{"compound": "Sc₆CS₅", "space_group": "No. 12", "method": "r²SCAN", "cell volume per atom [Å^3/atom]": 17}
{"compound": "Ba3Sb2", "space_group": "R-3c", "method": "r²SCAN+rVV10", "cell volume per atom [Å^3/atom]": 51}
{"compound": "FeMg₃O₄", "space_group": "No. 69", "method": "r²SCAN+U", "cell volume per atom [Å^3/atom]": 10}
{"compound": "ZnAgCa₃", "space_group": "No. 11", "method": "r²SCAN", "cell volume per atom [Å^3/atom]": 29}
{"compound": "VLiO₂Cl₂", "space_group": "No. 4", "method": "r²SCAN", "cell volume per atom [Å^3/atom]": 16}
{"compound": "PtTl₃Rb₃O₈", "space_group": "No. 166", "method": "r²SCAN", "cell volume per atom [Å^3/atom]": 17}
{"compound": "C₁₅H₆CuN₇S", "space_group": "No. 31", "method": "r²SCAN+rVV10", "cell volume per atom [Å^3/atom]": 12}
{"compound": "K2MnZr2Te6", "space_group": "C2/m", "method": "r²SCAN+rVV10", "cell volume per atom [Å^3/atom]": 34}
{"compound": "Ni₄Y₃Ge₂Si₂", "space_group": "No. 71", "method": "r²SCAN", "cell volume per atom [Å^3/atom]": 16}
{"compound": "Bi₅PtBa₂", "space_group": "No. 107", "method": "r²SCAN+rVV10", "cell volume per atom [Å^3/atom]": 34}
{"compound": "FeCsI₄", "space_group": "No. 68", "lab value": "FeCsI4 (P21/c): volume 43.56 Å³/atom (diffraction)", "method": "r²SCAN+U+rVV10", "cell volume per atom [Å^3/atom]": 49}
{"compound": "Nb₄H₃Se₂S₆", "space_group": "No. 187", "method": "r²SCAN+rVV10", "cell volume per atom [Å^3/atom]": 17}
{"compound": "La3Ni2Si7", "space_group": "Cmmm", "method": "r²SCAN", "cell volume per atom [Å^3/atom]": 19}
{"compound": "Np₂Ac₅O₁₂", "space_group": "No. 1", "method": "r²SCAN+U", "cell volume per atom [Å^3/atom]": 18}
{"compound": "Ti₅Cr₂O₁₃", "space_group": "No. 2", "method": "r²SCAN+U", "cell volume per atom [Å^3/atom]": 10}
{"compound": "Li3Er2BiS6", "space_group": "C2/m", "method": "r²SCAN", "cell volume per atom [Å^3/atom]": 20}
{"compound": "CuY₅", "space_group": "No. 12", "method": "r²SCAN", "cell volume per atom [Å^3/atom]": 29}
{"compound": "SnInSrBa", "space_group": "No. 38", "method": "r²SCAN", "cell volume per atom [Å^3/atom]": 38}
{"compound": "Rb₃PmB₂O₆", "space_group": "No. 164", "method": "r²SCAN", "cell volume per atom [Å^3/atom]": 17}
{"compound": "ZnPd₂Si", "space_group": "No. 63", "method": "r²SCAN", "cell volume per atom [Å^3/atom]": 14}
{"compound": "TiCr₂Ag₂Se₆", "space_group": "No. 162", "method": "r²SCAN", "cell volume per atom [Å^3/atom]": 21}
{"compound": "NbCuO₃", "space_group": "No. 62", "lab value": "NbCuO3 (C2/m): volume 13.54 Å³/atom (diffraction)", "method": "r²SCAN", "cell volume per atom [Å^3/atom]": 11}
{"compound": "Pu₂BiK₃S₆", "space_group": "No. 12", "method": "r²SCAN+rVV10", "cell volume per atom [Å^3/atom]": 27}
{"compound": "C12H12CoS", "space_group": "C2", "method": "r²SCAN+rVV10", "cell volume per atom [Å^3/atom]": 10}